MnNiLa2S6 (Fm-3m), under 7.5 GPa pressure | PET-OMat-S (machine-learned potential) | volume 18.0 Å³ per atom
ZnGeTi2O6 (R3), -3% biaxial strain in the (0001) plane | mBJ | calculated smallest direct gap 1.710 eV
Li2PdAl (F-43m) | PET-MAD-S 1.6 (machine-learned potential) (remark: without LO-TO splitting) | highest zone-center phonon frequency 434 cm⁻¹
AlNbTiC (P-6m2), ε_[0001] = +1%, uniaxial | PET-MAD-S 1.6 (machine-learned potential) | volume 14.2 Å³ per atom
VTaN2 (Pmm2) | r2SCAN | volume 9.7 Å³ per atom
thiospinel Ir2CuS4 | PBE | formation energy -0.37 eV per atom
AlCo3B (Pm-3m) | MS2 (remark: doubtful) | density of states within about 0.2 eV of the Fermi level 1.194 states/eV per atom | spin polarisation near the Fermi level -50.33 %
CdSnO3 (R32), -3% biaxial strain in the (11-20) plane | PBE | lattice constant a 5.546 Å | lattice constant c 14.14 Å | density 7.175 g/cm³ | mean distance to the nearest neighbour 2.102 Å | shortest distance from Cd to its first shell of neighbours 2.184 Å | longest distance from Cd to its first shell of neighbours 2.215 Å [measured: unstrained CdSnO3 (perovskite type, Pnma): density 7.615 g/cm³ (X-ray cell volume)]
ZrCoNiSi2 (I-4m2) | PBE | density of states within about 0.2 eV of the Fermi level 0.680 states/eV per atom | spin polarisation near the Fermi level 11.44 % | largest spin moment on one atom 0.382 μB
NiPtCo2As2 (P-62m) | PBE (remark: doubtful) | density of states within about 0.4 eV of the Fermi level 0.722 states/eV per atom
LiNa2SbO4 (P-6m2), (0001) in-plane biaxial strain of +1%, no out-of-plane cell relaxation | PBEsol (remark: without LO-TO splitting) | highest zone-center phonon frequency 786 cm⁻¹
MnPd3 (Pm-3m) | r2SCAN+rVV10 | volume 14.7 Å³ per atom [measured: MnPd3 (I4/mmm): volume 14.83 Å³/atom (diffraction)]